Simulation summary

Calculations on TaTh2AlSrO9 (P21) with r2SCAN meta-GGA yield a volume of 12.2 Å³/atom.

With r2SCAN meta-GGA, we obtain for YReB2 (yttrium rhenium boride) (Pnma) a theoretical density of 9.75 g cm⁻³, an energy relative to competing phases of -7 meV atom⁻¹, an energy of cohesion of 6.59 eV/atom and a density of states at the Fermi energy of 0.12 per eV per atom.

With r2SCAN meta-GGA, we obtain for Cs2Bi2V2WO12 (C2/c) a bulk modulus B0 of 34 GPa.

Calculations on MnHfO3 (manganese hafnium oxide) (R-3) with r2SCAN+U yield an E_form of -3.10 eV/atom.

With r2SCAN, for one domain at 0 K, we obtain for WMgHoLiN4 (Pc) a magnitude of d33 along [001] of 152.5 pC/N.

Calculations on Ti3Be4C5 (titanium beryllium carbide) (R-3m) with r2SCAN meta-GGA yield a room-temperature resistivity of 15.0 μΩ·cm.

Calculations on the (01-2) face of Hg11ZnS12 (mercury zinc sulfide) (P1) with r2SCAN meta-GGA yield a specific surface energy of 0.18 J/m2.

With DD-RSH-CAM with spin-orbit coupling, we obtain for germanium(II) sulfide (GeS) (Cmc21) a calculated Eg of 1.62 eV. In the lab, GeS (orthorhombic layered, Pnma) shows a band gap of 1.69 eV (80 K, optical absorption).

Calculations on Na2Au2Zn intermetallic (I4/mmm) with DFT (PBEsol) yield a net magnetic moment μ of 0.00 μB/atom.

Calculations on Si2As2O7 (C2) with r2SCAN meta-GGA yield a volume of 15.9 Å³/atom.

With r2SCAN meta-GGA, we obtain for BaZn5 intermetallic (P6/mmm) a room-temperature resistivity of 27.5 μΩ·cm.

With r2SCAN meta-GGA, we obtain for Nb2VC2 (niobium vanadium carbide) (C2/m) an E_form of -0.61 eV/atom.

Calculations on the (302) surface of MgAl2Ti3O10 (Amm2) with r2SCAN meta-GGA yield a specific surface energy of 1.15 J/m2.

With r2SCAN meta-GGA, we obtain for MgHg4Cd3 (I4/mmm) a root-mean-square band velocity at EF of 13.03 10⁵ m/s.

Calculations on copper(II) tantalate (CuTa2O6) (C2/m) with r2SCAN+U yield a site magnetic moment (max.) of 0.75 μ_B, a saturation magnetization of 0.00 T and an energy change from FM to the most stable non-FM ordering of -11 meV per magnetic atom.

With r2SCAN meta-GGA, we obtain for BaMg3GeN4 (Cm) a bulk modulus B0 of 113 GPa.